{"formula": "ThSi2-type yttrium disilicide", "case": "platinum-on-silicon substitution (Pt(Si)), 1 out of 20", "xc": "rev-vdW-DF2", "density of states within about 0.4 eV of the Fermi energy [states/eV per atom]": 0.421}
{"formula": "NiPtSb₄(110)", "sg": "P2/m", "case": "9.5 Å thick film", "xc": "r2SCAN-L", "workfunction [eV]": 4.6}
{"formula": "antifluorite potassium polonide(111)", "case": "14.3 Å thick film", "xc": "HSE06", "γ_surf [J m-2]": 0.1}
{"formula": "La2Nb2O5S2", "sg": "I4/mmm", "xc": "HSE06", "density of states within about 0.4 eV of the Fermi energy [states/eV per atom]": 0.318}
{"formula": "Cs₂PdSb₂(010)", "sg": "Cmcm", "case": "22.6 Å thick film", "xc": "HISS", "theoretical min. direct gap [eV]": 1.668}
{"formula": "CaGa₄O₇", "sg": "C2/c", "case": "germanium-on-oxygen substitution (Ge(O)) (site 1 of 4), 1 out of 14", "xc": "MACE-MPA-0 (machine-learned potential)", "energy of substitution [eV]": 6.9}
{"formula": "Cu₃Nb₂O₈", "sg": "P1̄", "case": "barium-on-niobium substitution (Ba(Nb)), 1 out of 4", "xc": "r2SCANh", "remark": "not the ground state", "theoretical largest Eg near the Fermi energy [eV]": 1.460, "theoretical E_LUMO − E_HOMO [eV]": 1.460, "total spin moment ms of the cell [μB]": 3, "maximum site-projected spin moment [μB]": 0.732, "lab value": "Cu3Nb2O8 (P-1): band gap 2.5 eV (film, 145 nm, 295 K, UV-vis absorption edge)"}
{"formula": "Ba2AgCu", "sg": "R3m", "case": "neutral Cu vacancy, 28-atom cell, from the pure elements", "xc": "PBEsol", "E_form [eV]": 0.3}
{"formula": "SnO₂ (tin dioxide)", "sg": "I4₁/amd", "xc": "LAK", "CBM effective mass [m_e]": 0.31, "lab value": "SnO2 (P42/mnm): electron mass 0.3 m_e (density-of-states)"}
{"formula": "CNS₂Sc₃Y", "sg": "C2/m", "xc": "LDA", "density of states within about 0.4 eV of the Fermi energy [states/eV per atom]": 0.259}
{"formula": "Zr6MnSnPb", "sg": "P-6", "xc": "optB88-vdW", "density of states within about 0.4 eV of the Fermi energy [states/eV per atom]": 1.079}
{"formula": "In2O3", "sg": "R-3", "case": "(11-20) surface, 11.1 Å film", "xc": "HSE06", "valence band maximum below the vacuum level [eV]": 7.7, "lab value": "In2O3 (Ia-3): ionisation energy 8.15 eV"}
{"formula": "NiP₂Si", "sg": "P3m1", "case": "antimony-on-silicon substitution (Sb(Si)), 1 out of 9", "xc": "PBEsol", "energy of substitution [eV]": 1.2}
{"formula": "SrSiO3", "sg": "Pm-3m", "case": "Ba substituting for Sr, 1 in 8", "xc": "vdW-DF-cx", "energy of substitution [eV]": 1.1}
{"formula": "Pt₅TiV₄(110)", "sg": "P4/mmm", "case": "3.8 Å thick film", "xc": "r2SCAN", "theoretical band gap Eg [eV]": 0.0}
{"formula": "CuGa₃Hf₃", "sg": "C2/m", "case": "zirconium-on-hafnium substitution (Zr(Hf)) (9-fold site), 1 out of 18", "xc": "r2SCAN", "a-axis lattice constant [Å]": 9.984, "b-axis length [Å]": 3.969, "unit-cell parameter c [Å]": 13.04, "average bond length at the dopant site (9 nearest neighbors) [Å]": 2.877, "change in cell volume per atom [%]": 0.202}
{"formula": "Ga₂Mg₂Pt₃", "sg": "R3̄m", "case": "aluminum-on-gallium substitution (Al(Ga)), 1 out of 14", "xc": "r2SCAN", "density of states within about 0.4 eV of the Fermi energy [states/eV per atom]": 0.223}
{"formula": "Pd₇Rh₂", "sg": "P3̄1m", "case": "neutral rhodium antisite on the palladium site (Rh(Pd)) (next to 6 Pd and 6 Rh), 27 atoms per supercell", "xc": "r2SCAN", "mean outward relaxation of the nearest neighbours around the defect [Å]": -0.020, "largest displacement of a host atom [Å]": 0.038}
{"formula": "Sc2C", "sg": "P-3m1", "case": "Lu substituting for Sc, 1 in 18", "xc": "HSE06", "density of states within about 0.4 eV of the Fermi energy [states/eV per atom]": 0.548}
{"formula": "AuSb₂Sn₃", "sg": "I4/mmm", "xc": "r2SCAN", "density of states within about 0.4 eV of the Fermi energy [states/eV per atom]": 0.426}
{"formula": "Au₂Ba₂GeMg₂Si₃", "sg": "C2", "xc": "LDA", "density of states within about 0.4 eV of the Fermi energy [states/eV per atom]": 0.296}
{"formula": "PtS₇Sn₃Te", "sg": "R3m", "case": "neutral tin-site vacancy (V(Sn)), 24 atoms per supercell, pure elements as reference", "xc": "PET-OMAD-S (machine-learned potential)", "E_form [eV]": 1.8}
{"formula": "Al₆HfMgN₈", "sg": "C2/m", "xc": "BEEF-vdW", "theoretical largest Eg near the Fermi energy [eV]": 1.452, "theoretical E_LUMO − E_HOMO [eV]": 1.452}
{"formula": "CoGeMgRu", "sg": "F4̄3m", "xc": "HSE06", "remark": "doubtful: it includes the strain energy of another functional's geometry", "formation enthalpy [eV/atom]": -0.2}
{"formula": "Cl₂INa(101̄0)", "sg": "P6₃/mmc", "case": "11.4 Å thick film", "xc": "r2SCAN", "γ_surf [J m-2]": 0.1}
{"formula": "Ca₄PbTe₅", "sg": "I4/mmm", "xc": "PET-OMat-S (machine-learned potential)", "formation enthalpy [eV/atom]": -1.4}
{"formula": "alpha-sodium monouranate(100)", "case": "14.2 Å thick film", "xc": "HSE06", "γ_surf [J m-2]": 0.5}
{"formula": "Rb5Cl4I", "sg": "I4/mmm", "xc": "PET-OMat-S (machine-learned potential)", "remark": "without LO-TO splitting", "maximum zone-center phonon frequency (no LO-TO splitting) [cm⁻¹]": 146}
{"formula": "BHf₂Te", "sg": "R3̄m", "case": "neutral tellurium antisite on the boron site (Te(B)), 28 atoms per supercell", "xc": "HSE06", "density of states within about 0.4 eV of the Fermi energy [states/eV per atom]": 0.250}
{"formula": "AgAl₂Ni(110)", "sg": "P4/mmm", "case": "6.1 Å thick film", "xc": "PBEsol", "γ_surf [J m-2]": 1.3}
{"formula": "In₂ScZr₉", "sg": "P4/mmm", "case": "neutral zirconium-site vacancy (V(Zr)) (site 3 of 4), 24 atoms per supercell, pure elements as reference", "xc": "MS0", "remark": "doubtful: it includes the strain energy of another functional's geometry", "E_form [eV]": 1.9}
{"formula": "L12 Fe₃Ni", "xc": "PET-OMat-S (machine-learned potential)", "atomic volume [A^3/atom]": 10}